1. Zr2CSn MAX phase in P63/mmc, hexagonal, biaxial ε_∥ = +0.75%, (0001) plane: SevenNet-0 (machine-learned potential) elastic strain energy 0.931 meV atom⁻¹, direction-averaged in-plane stress σ_ip (positive for tension) 1.071 GPa
2. rhombohedral Ti4C3 in R3m, rhombohedral, uniaxial strain ∥ [0001]: +2%: GGA-PBEsol average volume per atom 11.5 Å^3/atom
3. MoGeSi in I4mm: GGA-PBE ΔE_f -0.22 eV atom⁻¹
4. tetragonal potassium chloropalladite in P4/mmm, tetragonal, biaxial ε_∥ = +2.4%, (100) plane: r²SCAN (remark: doubtful) reciprocal of the direction-averaged inverse hole effective mass 2.940 m₀
5. orthorhombic ordered Cd0.5Zn0.5Te in Pmn21, orthorhombic, biaxial ε_∥ = +2%, (001) plane: r²SCAN average volume per atom 32.6 Å^3/atom
6. hexagonal Ta2Al3C4 in P63/mmc, hexagonal, biaxial ε_∥ = +2%, (11-20) plane: MACE-MPA-0 (machine-learned potential) elastic strain energy 10.94 meV atom⁻¹, direction-averaged in-plane stress σ_ip (positive for tension) 7.553 GPa
7. MgZnO2 in P3m1, +1% biaxial strain in the (0001) plane: GGA-PBE calculated direct band gap 1.707 eV [experiment: MgZnO2 (alloy, P63mc): band gap = 4.5 eV (film)]
8. orthorhombic ordered Mo0.75W0.25S2 in Imm2, orthorhombic: GFN1-xTB (tight binding) (remark: doubtful: it relaxed to a cell whose proportions differ from the given one's by over 8%) average volume per atom 17.6 Å^3/atom
9. cubic niobium-three-tin in Pm-3m, cubic: MS2 (remark: doubtful) Fermi velocity averaged over the Fermi surface 3.030 10⁵ m/s
10. tetragonal TaSbV2O10 in P4, tetragonal, +1.6% biaxial strain in (001), no Poisson relaxation: GGA-PBEsol elastic strain energy 1.935 meV atom⁻¹, direction-averaged in-plane stress σ_ip (positive for tension) 2.068 GPa
11. HgZnSeTe in R3m, +2% uniaxial strain along [11-20], other dimensions held: PET-OMAD-S+D3(BJ) (machine-learned potential) elastic strain energy 2.733 meV atom⁻¹, uniaxial stress σ (positive in tension) 1.591 GPa
12. orthorhombic Hf2CoNi3Si4 in C222, orthorhombic: PW91 (remark: doubtful: the smearing may have much effect on the result) electronic density of states near the Fermi level (within about 0.2 eV) 0.563 states/eV per atom, degree of spin polarisation around E_F 3.13 %, highest spin magnetic moment among all atomic sites 0.439 μ_B
13. monoclinic ordered Hf0.5Zr0.5O2 in P21/m, monoclinic, biaxial ε_∥ = -1%, (001) plane: GGA-PBEsol unit-cell parameter a 5.102 Å, unit-cell parameter b 3.535 Å, lattice parameter c 7.194 Å, density 8.543 g cm⁻³, average distance from each atom to its closest neighbor 2.065 Å, d_min(Hf–first shell) 2.055 Å
14. orthorhombic MgZn2Se3 in Pmm2, orthorhombic: r²SCAN ΔE_f -1.04 eV atom⁻¹
15. tetragonal TlKMnF4 in I4mm, tetragonal: HSE06 highest spin magnetic moment among all atomic sites 4.631 μ_B
16. orthorhombic ordered Sc0.6Al0.4N in Immm, orthorhombic, +4.5% shear deformation between [100] and [001]: GGA-PBEsol average electron effective mass 0.35 m₀